Compound	Symmetry	Theory	Atomic volume [Å³ per atom]	experimental value
SrNaP	P63/mmc	HSE	25	-
MnBrF	Pmn21	r²SCAN+U+rVV10	18	-
H5As3O10	P1	r²SCAN	12	H5As3O10 (P-1): volume 10.29 Å³/atom (diffraction)
Be6Sc5Si6	P-31m	GGA-PBE	15	-
Mn2O5As	C2/c	r²SCAN+U	12	-
gadolinium chloride	R-3c	r²SCAN	29	GdCl3 (P63/m): volume 24.09 Å³/atom (diffraction)
FeMn2NaO6	Pmmn	r²SCAN	9	-
magnesium fluorosilicate	R-3	r²SCAN	11	-
Ba2ThN2	P-3m1	vdW-DF-cx	25	-
calcium fluorosilicate	R-3	GGA-PBE	15	-
Ni2Rb2F9	Pm-3m	r²SCAN+U	16	-
silver selenide	I4132	GGA-PBE	115	Ag2Se (P212121): volume 19.86 Å³/atom (290 K, diffraction)
OsSrF8	P-42m	r²SCAN	13	-
sodium orthoborate	Imm2	r²SCAN	12	Na3BO3 (P21/c): volume 12.18 Å³/atom (diffraction)
PbLi2O2	C2/m	r²SCAN	14	-
La2Ag2Cs2BrCl9	C2	r²SCAN+rVV10	28	-